compound	space group	system	method	remark	result	measured
InNaK₂As₂	No. 15	neutral potassium on the indium site (K_In), 24-atom cell	LAK	-	calculated widest band gap in the vicinity of the Fermi level 0.991 eV; calculated energy gap between occupied and unoccupied states 0.000 eV	-
Ruddlesden–Popper Ti₂Sr₃O₇	-	hafnium substitutional on strontium (Hf_Sr) (9-fold site), 8.33% Hf	GGA-PBEsol	doubtful: the moment doesn't fit the electron count, so bands are partly filled on this k-mesh	calculated widest band gap in the vicinity of the Fermi level 2.315 eV; calculated energy gap between occupied and unoccupied states 0.000 eV	undoped Ti2Sr3O7 (I4/mmm): band gap = 3.14 eV (powder, UV-visible diffuse reflectance)
MgHgSe2	I-42d	neutral Hg-on-Mg antisite, 32-atom cell	PBEsol0	-	calculated widest band gap in the vicinity of the Fermi level 1.927 eV; calculated energy gap between occupied and unoccupied states 1.927 eV	-
CaMg2Ti2O7	Imm2	-	HSE06 hybrid DFT	-	calculated widest band gap in the vicinity of the Fermi level 4.070 eV; calculated energy gap between occupied and unoccupied states 4.070 eV	-
K₂CO₃	No. 14	-	vdW-DF-cx	-	calculated widest band gap in the vicinity of the Fermi level 4.136 eV; calculated energy gap between occupied and unoccupied states 4.136 eV	-
Pb8SSe6Te	Cmmm	neutral Pb vacancy (next to 1 S and 5 Se), 32-atom cell	TPSS	-	calculated widest band gap in the vicinity of the Fermi level 0.649 eV; calculated energy gap between occupied and unoccupied states 0.000 eV	-
Ta2SnO6	C2/c	-	r2SCANh	-	calculated widest band gap in the vicinity of the Fermi level 3.030 eV; calculated energy gap between occupied and unoccupied states 3.030 eV	-
CdHgSSe	Pm	-	HSE06 hybrid DFT	-	calculated widest band gap in the vicinity of the Fermi level 0.804 eV; calculated energy gap between occupied and unoccupied states 0.804 eV	-
Pb6Sn2Se3Te5	Amm2	-	HSE06 hybrid DFT	-	calculated widest band gap in the vicinity of the Fermi level 0.202 eV; calculated energy gap between occupied and unoccupied states 0.202 eV	-
Bi5SbSe2Te7	P1	-	HSE06+D3(BJ)	-	calculated widest band gap in the vicinity of the Fermi level 0.660 eV; calculated energy gap between occupied and unoccupied states 0.660 eV	-
KCsCl₂F₂	No. 107	-	HISS	-	calculated widest band gap in the vicinity of the Fermi level 5.410 eV; calculated energy gap between occupied and unoccupied states 5.410 eV	-
InGa3Se3S	-	sheet	vdW-DF3-opt1	-	calculated widest band gap in the vicinity of the Fermi level 1.698 eV; calculated energy gap between occupied and unoccupied states 1.698 eV	-
Y2Sc2In3N7	C2/m	neutral Y vacancy, 42-atom cell	HSE06 hybrid DFT	doubtful: the moment doesn't fit the electron count, so bands are partly filled on this k-mesh	calculated widest band gap in the vicinity of the Fermi level 1.546 eV; calculated energy gap between occupied and unoccupied states 0.000 eV; M_tot per cell 2.5 μ_B; largest local magnetic moment (spin contribution) 0.442 μ_B	-
NbZr₂LaO₈	No. 5	neutral oxygen vacancy (V_O) (3-fold site), 24-atom cell	HSE06 hybrid DFT	-	calculated widest band gap in the vicinity of the Fermi level 3.105 eV; calculated energy gap between occupied and unoccupied states 0.984 eV	-
alpha-cristobalite SiO2	P41212	Pb substituting for Si, 1 in 8	PBE0	doubtful	calculated widest band gap in the vicinity of the Fermi level 5.093 eV	undoped SiO2 (amorphous, fused silica): band gap = 9.0 eV (298 K)
ZrTi2O6	C2	neutral Zr-on-Ti antisite, 36-atom cell	GW (G0W0@r2SCAN)	-	calculated widest band gap in the vicinity of the Fermi level 6.615 eV; calculated energy gap between occupied and unoccupied states 6.615 eV	-
Al₄Ga₄PAs₇	No. 146	-	QSGW	-	calculated widest band gap in the vicinity of the Fermi level 0.659 eV; calculated energy gap between occupied and unoccupied states 0.659 eV	-
BiSbSeTe₂	No. 8	-	HSE06 hybrid DFT	-	calculated widest band gap in the vicinity of the Fermi level 0.826 eV; calculated energy gap between occupied and unoccupied states 0.826 eV	-
tetradymite-type Bi₂Se₂Te	-	silicon substitutional on selenium (Si_Se), 1 in 14	DFT-LDA	-	calculated widest band gap in the vicinity of the Fermi level 0.239 eV; calculated energy gap between occupied and unoccupied states 0.072 eV	undoped Bi2Se2Te (alloy, R-3m): band gap = 0.25 eV (ARPES at 10-80 K)
NbRb₂SeCl₅	No. 107	-	DD-RSH-CAM	-	calculated widest band gap in the vicinity of the Fermi level 3.764 eV; calculated energy gap between occupied and unoccupied states 3.764 eV	-
Ga3AlTeSe3	P3m1	-	HISS	-	calculated widest band gap in the vicinity of the Fermi level 1.730 eV; calculated energy gap between occupied and unoccupied states 1.730 eV	-
HfSrO₃	No. 63	-	HSE06 hybrid DFT	-	calculated widest band gap in the vicinity of the Fermi level 5.520 eV; calculated energy gap between occupied and unoccupied states 5.520 eV	HfSrO3 (cubic perovskite, Pm-3m): band gap = 6.1 eV
elpasolite-type FeLiK₂F₆	-	neutral iron vacancy (V_Fe), 40-atom cell	DD-RSH-CAM	-	calculated widest band gap in the vicinity of the Fermi level 4.727 eV; calculated energy gap between occupied and unoccupied states 3.450 eV; M_tot per cell 12 μ_B; largest local magnetic moment (spin contribution) 3.932 μ_B	-
MoW₂Te₆	No. 156	-	rVV10	-	calculated widest band gap in the vicinity of the Fermi level 0.778 eV; calculated energy gap between occupied and unoccupied states 0.778 eV	-